Cd1 Cu1 Ga1 S3 (space group Cc, no. 9) | HSE06+D3 | calculated band gap 1.86 eV
YNiO3 (space group Pnma) | r2SCAN | calculated band gap 0.22 eV
SmRh2Ge2 (space group I4/mmm) | r2SCAN (remark: 4f levels left out) | calculated band gap 0.00 eV
Ba2 Mn1 O3 (space group C2/c, no. 15) | r2SCAN | calculated band gap 2.07 eV
Mg2ZrO4 (space group P4322) | HSE06 | calculated band gap 6.31 eV
Ac6 Pt1 Te5 (space group C2/m, no. 12) | HSE06 with spin-orbit coupling | calculated band gap 0.00 eV
barium disulfide (BaS2) (space group C2/c, no. 15) | HSE06 | calculated band gap 2.72 eV [measured: BaS2 (C2/c): band gap 2.72 eV (nanostructure, diffuse reflectance)]
AcBiSe (space group I4/mmm) | HSE06 | calculated band gap 0.00 eV
Er1 Rb1 S2 (space group R-3m, no. 166) | GW (G0W0@r2SCAN) (remark: 4f levels left out) | calculated band gap 4.09 eV
F6 Ga1 Rb3 (space group Fm-3m, no. 225) | r2SCAN | calculated band gap 6.85 eV
NaCaYCdF8 (space group I-4m2) | HSE06 | calculated band gap 7.49 eV
H2 K1 O2 Rb1 (space group P2_1, no. 4) | r2SCAN+rVV10 | calculated band gap 4.44 eV
Cu7 O19 V6 (space group P-1, no. 2) | r2SCAN+U | calculated band gap 1.03 eV
cryolite-type sodium hexahydroaluminate | HSE06 | calculated band gap 4.00 eV
Ba2SeO5 (space group Fmm2) | r2SCAN | calculated band gap 3.12 eV
AlSi2P (space group I-42d) | HSE06 | calculated band gap 1.21 eV